Simulation summary

Formula, Symmetry, System, lab value, Functional, Remark, Result
Be1 Cd1 S1 Se1, No. 156, -, -, DFT (PBE), -, CBM effective mass 0.17 m_e
Hf1 O4 Sn1, No. 65, -, -, SCAN, -, calculated band gap 3.00 eV
Ge9 Si5, No. 160, -1.6% biaxial strain in the (0001) plane, -, DFT (PBE), -, volume per atom 22.0 Å^3/atom
omega-Zr, P6/mmm, -, -, PBE+SOC, -, D(E) averaged from about 0.2 eV below to about 0.2 eV above EF 0.948 states/eV per atom; mean Fermi velocity ⟨vF⟩ 3.425 10⁵ m/s
As2 In7 P5, No. 44, Imm2 order with 29% unlike pairs, -, HSE06+D3(BJ), -, calculated band gap 1.05 eV
Sr2ZnReO6, Fm-3m, -, Sr2ZnReO6 (I4/m): volume = 12.46 Å³/atom (diffraction), DFT (PBEsol), -, volume per atom 12.4 Å^3/atom
Ag1 Li2 Pb1, No. 216, -, -, DFT (r2SCAN), -, incompressibility 46 GPa
CuPt-ordered Ga0.5Al0.5As, -, +3% uniaxial strain along [0001], -, GW (G0W0@PBE), -, calculated band gap 1.28 eV
Ge2 Mg1 N4 Sn1, No. 8, -2.4% biaxial strain in the (001) plane, -, DFT (PBEsol), -, distance from N to its farthest first-shell neighbor 2.047 Å; lattice strain perpendicular to the (001) planes 1.623 %
Ag2 La1 Li1, No. 123, -, -, PW91, without LO-TO splitting, top zone-centre optical mode 218 1/cm
ordered Cd0.25Zn0.75S0.5Se0.5, No. 156, -, -, DFT (PBEsol), -, volume per atom 22.2 Å^3/atom
B2 RuSi, -, -1% biaxial strain in the (001) plane, -, optB88-vdW, -, volume per atom 12.7 Å^3/atom
In2 O3, No. 164, on the lattice of Y2O3, unstrained In2 O3 (phase not stated): optical gap = 3.7 eV (direct), DFT (PBEsol), -, calculated band gap 0.00 eV
Cd1 Mg1 O3 Zn1, No. 156, -2% biaxial strain in the (0001) plane, -, DFT (PBE), -, calculated band gap 1.18 eV
β-CuCl, -, -1% uniaxial strain along [1-100], unstrained CuCl (P63mc): volume = 21.25 Å³/atom (diffraction), PW91, -, volume per atom 19.9 Å^3/atom
ordered Mg0.5Zn0.5GeO3, No. 146, "+2.4% uniaxial strain along [11-20], other dimensions held", -, mBJ, -, directionally averaged hole effective mass (harmonic mean) 2.362 m_e